compound; space group; system; lab value; method; remark; result
K2SiGeH6; Pm; -; -; HSE06+BSE; -; "binding energy E_bind of the lowest momentum-direct exciton 0.636 eV; spectral position of the lowest-energy bright exciton 2.609 eV; RI at 589 nm (incl. excitons) 2.459"
MgIn2Se4; Fd-3m; -; -; AM05; -; formation enthalpy -0.69 eV per atom
NbAl; Cmmm; -; -; WC; -; "near-Fermi-level density of states (DOS, window half-width ≈ 0.2 eV) 0.475 states/eV per atom; mean carrier speed at the Fermi energy 5.238 10⁵ m/s; orientationally averaged unscreened plasma frequency 5.500 eV; ⟨ρλ⟩ (orientational average) 11.19 10⁻¹⁶ Ω m²"
CoGeMn2; F-43m; -1% biaxial strain in the (001) plane; unstrained CoGeMn2 (F-43m): saturation moment per atom = 0.7475 μB (polycrystal, 5 K, SQUID); r2SCAN; doubtful: the run may have ended in a false, metastable or unconverged electronic or spin state; magnetization M 2.23 Bohr magnetons per atom
hexagonal GeSb4Te7; P-3m1; +1.6% uniaxial strain along [1-100]; -; rVV10; -; lowest zone-center optical phonon frequency (negative if imaginary) -35.75 cm^-1
Ag8Ba2HgZn; P-6m2; -; -; mBEEF; -; formation enthalpy -0.24 eV per atom
Ba2CdIn; Immm; -; -; PBEsol; -; volume 36.0 A^3/atom
Cs3F2Br; P-3m1; -; -; LDA; -; calculated minimum direct band gap 3.798 eV
Ge2NbTi3; I4mm; -; -; HSE06; -; lowest zone-center optical phonon frequency (negative if imaginary) 119.8 cm^-1
C5Si4Ti; I-4m2; -; -; GFN1-xTB (tight binding); doubtful; electron band mass 5.60 m₀
Al3Ti2; C2/m; -; -; MS-PBEl; -; near-Fermi-level density of states (DOS, window half-width ≈ 0.2 eV) 0.784 states/eV per atom
MgCd3Se4; P-43m; -; -; B3PW91; -; calculated bandgap energy 2.31 eV
SrPt3Ag2; P6/mmm; -; -; r2SCAN; -; c-axis resistivity scaling figure of merit (ρ_0λ) 22.63 10⁻¹⁶ Ω m²
AsNbPW; Imm2; -; -; HSE06; -; "near-Fermi-level density of states (DOS, window half-width ≈ 0.2 eV) 0.325 states/eV per atom; mean carrier speed at the Fermi energy 5.752 10⁵ m/s"
Ir10NiPt; I4/mmm; -; -; HSE06; -; calculated bandgap energy 0.00 eV
AsBaBiO6; P312; -; -; LDA; -; B_0 101 GPa